Ga2BiLaO6 [P4/mmm, No. 123] was studied in SevenNet-l3i5 (machine-learned potential), where its ΔE_f equals -1.97 eV atom⁻¹.
In3NAs2 [Imm2] (+1% biaxial strain in the (001) plane) was studied in WC, where its atomic volume equals 23.8 Å³/atom.
L12 PdFe3 was studied in PET-OMat-S (machine-learned potential) (remark: without LO-TO splitting), where its highest-frequency Γ mode without LO–TO splitting equals 271 cm-1.
Experiment gives In0.5Al0.5N (alloy, wurtzite, P63mc) an optical gap of 2.56 eV (film, sputtered on sapphire, degenerate n-type 10^20-10^21 cm-3, Burstein-Moss shifted). ordered In0.5Al0.5N [R-3m, No. 166] (+0.5% biaxial strain in the (0001) plane) was studied in PBEsol, where its calculated energy band gap equals 1.85 eV.
barium indium tantalate [P4/mmm, No. 123] was studied in PBE, where its theoretical density equals 7.468 g/cm^3, its ⟨d_NN⟩ equals 2.200 Å, its unit cell dimension a equals 4.163 Å, its c-axis length equals 8.552 Å and its average nearest-neighbor distance at the 6-coordinate In site equals 2.162 Å.
Within LDA (VWN), NiCu2Ag [F-43m, No. 216] (on the lattice of AgCu2Al) is found to have a net magnetization of 0.00 μ_B/atom.
Al3PAsSb [P3m1] was studied in r²SCAN, where its elastic stiffness coefficient c33 equals 147.3 GPa, its elastic stiffness coefficient c44 equals 36.20 GPa, its Poisson's ratio (Hill) equals 0.255, its empirical Vickers hardness estimate equals 6.269 GPa, its polycrystalline P-wave velocity equals 5.973 km/s and its transverse wave speed c_T in a polycrystalline solid equals 3.424 km/s.
Within r²SCAN, Al3CuNiCo [Cmcm, No. 63] is found to have an atomic volume of 12.2 Å³/atom.
Within PBEsol, GaInNSb [P3m1, No. 156] (+3% biaxial strain in the (0001) plane) is found to have a unit cell dimension a of 3.991 Å, a c-axis length of 6.469 Å, a theoretical density of 5.959 g/cm^3, a ⟨d_NN⟩ of 2.204 Å, a d_min(Ga–first shell) of 1.935 Å and a maximum first-shell Ga–neighbour separation r_max of 1.935 Å.
Within SevenNet-0 (machine-learned potential), Mg5SnO6 [C2/m] is found to have a bulk modulus of 135 GPa.
Within PBEsol, ScTlF4 [P4/mmm, No. 123] (+2% uniaxial strain along [001]) is found to have a lowest optical phonon frequency at Γ (imaginary shown as negative) of -65.69 cm-1, an average high-frequency dielectric constant of 2.754, an isotropically averaged refractive index n(λ → ∞) of 1.659 and a birefringence n_∥ − n_⊥ relative to the optic axis of -0.026.
Within LAK, Ge3C5 [P-43m, No. 215] is found to have a calculated energy band gap of 1.44 eV.
When GaTe0.5Se0.5 (alloy, monoclinic, C2/m) is measured, the band gap is 1.8 eV (nanostructure, photoluminescence). Within PBE+D3(BJ), ordered GaTe0.5Se0.5 [P3m1, No. 156] is found to have a calculated energy band gap of 0.30 eV.
As measured, Sn (I41/amd) has a volume of 27.06 Å³/atom (298 K, diffraction). Within PBEsol, hexagonal diamond elemental tin [P63/mmc, No. 194] is found to have an atomic volume of 34.9 Å³/atom.
NbTaC [P-3m1, No. 164] (+1.5% biaxial strain in the (11-20) plane) was studied in LDA, where its atomic volume equals 13.7 Å³/atom.
Pt3PdO3Te [Pm, No. 6] was studied in r²SCAN, where its atomic volume equals 15.8 Å³/atom.
Measurements on Cd0.5Zn0.5S0.5Se0.5 (wurtzite, P63mc) find a band gap of 2.45 eV (film, 300 K, optical transmission). ZnCdSSe [P3m1, No. 156] (-2.4% biaxial strain in the (0001) plane) was studied in r²SCAN, where its calculated smallest valence-to-conduction band gap at the same k-point equals 1.550 eV.
Within PBEsol, K2WTlF6 [Fm-3m] is found to have an atomic volume of 19.8 Å³/atom.
Within HSE06, AlSc2LuN4 [I4/mmm, No. 139] (at 6 GPa) is found to have a calculated energy band gap of 1.24 eV.
Measurements on unstrained AlAs (F-43m) find a smallest direct gap of 2.9 eV (300 K). Within PBE, zinc-blende AlAs [F-43m] (-1% uniaxial strain along [111]) is found to have a calculated smallest valence-to-conduction band gap at the same k-point of 1.743 eV.
As measured, SrCN2 (R-3m) has a volume of 17.12 Å³/atom (293 K, diffraction). β-strontium carbodiimide [R-3m, No. 166] was studied in PBE, where its atomic volume equals 17.6 Å³/atom.
In the lab, Ga2Te3 (α, F-43m) shows a density of 5.57 g/cm³ (300 K). Within PBE+D3(BJ), Ga2Te3 [R-3m] is found to have a theoretical density of 6.718 g/cm^3, a ⟨d_NN⟩ of 2.792 Å, a unit cell dimension a of 4.071 Å, a c-axis length of 26.98 Å and an average nearest-neighbor distance at the 6-coordinate Ga site of 2.854 Å.
Within PBE+D3(BJ), Al2SeS [P-6m2] is found to have a calculated energy band gap of 1.28 eV.
AlInSc5N7 [Cm, No. 8] (-2.4% biaxial strain in the (001) plane, other dimensions held) was studied in PBEsol, where its m_h* (harmonic average over directions) equals 0.550 m0, its strain energy per atom equals 22.41 meV atom⁻¹ and its mean in-plane normal stress in the tension-positive convention equals -14.03 GPa.